DFT results

Compound; Space group; System; Method; Remark; Result; expt.
Rb2O2; Immm; -; DD-r2SCANH with spin-orbit coupling; -; calculated band gap E_g 5.58 eV; -
KMnO2; Pmc21; -; r2SCAN+U+rVV10; -; calculated minimum direct energy gap 2.39 eV; -
NaC6; P63/mmc, #194; -; r2SCAN+rVV10; -; volume per atom 10.3 Å^3/atom; -
PaPdPtZn; P4/nmm; -; DFT (r2SCAN); -; volume per atom 18.6 Å^3/atom; -
HfO2; Pca21; no spin; DFT (r2SCAN); -; calculated band gap E_g 4.94 eV; HfO2 (phase not stated): band gap 5.5 eV (bulk)
Sc2Ti2As3; I213, #199; -; DFT-PBEsol; -; "ρ_calc 5.70 g/cm3; DOS at the Fermi level 0.84 per eV per atom"; -
Eu(OH)2; P-3m1, #164; -; DFT (r2SCAN); the magnetic order is undecided; total magnetic moment per atom 1.40 μB per atom; -
iron sesquioxide; P-3m1, #164; -; r2SCAN+U; -; volume per atom 11.1 Å^3/atom; Fe2O3 (R-3c): volume 10.09 Å³/atom (diffraction)
RbMnSb; P4/nmm, #129; -; r2SCAN+rVV10; -; "ρ_calc 4.68 g/cm3; cohesive energy (E_coh) 2.89 eV/atom"; -
RaThF6; R-3; -; r2SCAN+rVV10; -; volume per atom 15.7 Å^3/atom; -
PbSeO3; P21/m; -; DFT (r2SCAN); -; "ρ_calc 6.95 g/cm3; decomposition energy (negative if stable) -57 meV/atom; cohesive energy (E_coh) 3.89 eV/atom"; density 7 g/cm³ (monoclinic, 298 K)
Fe3BO6; Pnma, #62; -; DFT (r2SCAN); -; enthalpy of formation -1.90 eV/atom; -